{"compound": "SnHfO4", "space_group": "Pmn2_1", "system": "at 20 GPa", "method": "HSEsol", "computed minimum direct energy gap [eV]": 5.106}
{"compound": "ordered MgI0.5Br1.5", "system": "ultrathin sheet", "method": "PBEsol", "remark": "doubtful", "E_vac − E_VBM [eV]": 6.63}
{"compound": "GaAl2As3", "space_group": "P3m1", "method": "PBEsol", "lowest zone-center optical phonon frequency (negative if imaginary) [1/cm]": 60.41}
{"compound": "ordered W0.5Mo0.5Te2", "space_group": "P-6m2", "system": "at 4 GPa", "method": "GW (G0W0 from PBEsol)", "computed energy band gap [eV]": 0.76}
{"compound": "Ca3AsBi", "space_group": "Pm-3m", "method": "PET-OMAD-S (machine-learned potential)", "mean atomic volume [Å3/atom]": 32.5}
{"compound": "MgP2SnS6", "system": "ultrathin sheet, both in-plane lattice constants changed by -0.8%", "method": "PBEsol", "CBM effective mass [m_e]": 0.68}
{"compound": "marcasite-type ruthenium ditelluride", "method": "PBE", "computed minimum direct energy gap [eV]": 1.010}
{"compound": "ordered Al0.5In0.5N", "space_group": "R3m", "system": "+2% biaxial strain parallel to (0001)", "method": "PBEsol", "lattice parameter a [Å]": 3.367, "c-axis length [Å]": 16.23, "calculated density [g cm⁻³]": 5.310, "mean nearest-neighbor separation [Å]": 1.965, "minimum distance from In to its nearest neighbors [Å]": 2.114, "longest In bond length in the first coordination shell [Å]": 2.180}
{"compound": "Al3Cu2", "space_group": "P-3m1", "system": "-0.8% biaxial strain parallel to (0001)", "method": "r2SCAN", "remark": "without LO-TO splitting", "highest-frequency Γ mode without LO–TO splitting [1/cm]": 360}
{"compound": "Na2In2GeS6", "space_group": "Cc", "system": "+2.25% uniaxial strain along [100]", "method": "PBE", "elastic strain energy [meV/atom]": 0.772, "axial stress under uniaxial loading (tensile positive) [GPa]": 0.463}
{"compound": "ordered In0.5Ga1.5O3", "space_group": "R3", "method": "HSE06@PBE", "computed energy band gap [eV]": 3.78, "measured": "In0.5Ga1.5O3 (alloy, monoclinic beta-Ga2O3 type (dominant), C2/m): band gap = 4.55 eV (film)"}
{"compound": "WO2", "system": "sheet", "method": "HSE06", "computed minimum direct energy gap [eV]": 2.773}
{"compound": "B4AlSbAs4", "space_group": "Cm", "system": "+4.5% shear deformation between [010] and [001]", "method": "CHGNet 0.3.0 (machine-learned potential)", "elastic strain energy [meV/atom]": 3.920, "shear stress σs [GPa]": 1.585}
{"compound": "zinc-blende tantalum(III) nitride", "method": "MACE-MPA-0 (machine-learned potential)", "energy difference ΔE with respect to the P-62m phase [meV/atom]": 177.4}
{"compound": "FeMn3Si4", "space_group": "R3", "system": "+3% shear deformation between [1-100] and [0001]", "method": "MACE-MPA-0 (machine-learned potential)", "elastic strain energy [meV/atom]": 3.997, "shear stress σs [GPa]": 3.692}
{"compound": "Ag4SrAsSb", "space_group": "R3m", "method": "PBEsol", "N(E) within ~0.2 eV of EF [states/eV per atom]": 0.152}